Al (Fm-3m) (at 4.5 GPa) was studied in DFT-r2SCAN, where its electronic density of states near the Fermi level (within about 0.2 eV) equals 0.330 states/eV per atom, its Fermi-surface average of vF equals 15.52 10⁵ m/s and its melting temperature Tm equals 1394 K. Experimentally, Al (A1, Fm-3m) at ambient pressure has a melting point of 660 °C (approximate).

1T-NbSe2 (-1% equibiaxial strain in (0001)) was studied in DFT (LDA), where its electronic density of states near the Fermi level (within about 0.2 eV) equals 0.526 states/eV per atom and its Fermi-surface average of vF equals 5.427 10⁵ m/s.

GaAl3N4 (Pmc2_1) (Pmc21 configuration, 33% heteroatomic pairs) was studied in MACE-MPA-0 (machine-learned potential), where its enthalpy of formation equals -1.23 eV per atom.

Cr3MnP4O16 (Pm) was studied in DFT-r2SCAN, where its maximum site-projected spin moment equals 3.790 μB.

CaAl2Si2-type BaCd2As2 (P-3m1) was studied in PBE+D4, where its calculated Eg (direct) equals 0.197 eV. As measured, it has a band gap of 0.73 eV (powder, photoluminescence).

An atomically thin sheet of Sb2Te3 (isotropic in-plane strain of +2%) was studied in DFT-r2SCAN, where its E_strained − E_unstrained equals 6.354 meV atom⁻¹ and its mean in-plane 2D stress (positive = tensile) equals 1.531 N/m.

Within DFT (LDA), an atomically thin sheet of Bi2TeI2 is found to have an electronic density of states near the Fermi level (within about 0.2 eV) of 0.553 states/eV per atom.

Within PET-MAD-S 1.6+D3(BJ) (machine-learned potential), NaO (Immm) (-3.6% equibiaxial strain in (010)) is found to have an E_strained − E_unstrained of 12.16 meV atom⁻¹ and a direction-averaged in-plane stress σip (positive for tension) of -4.528 GPa.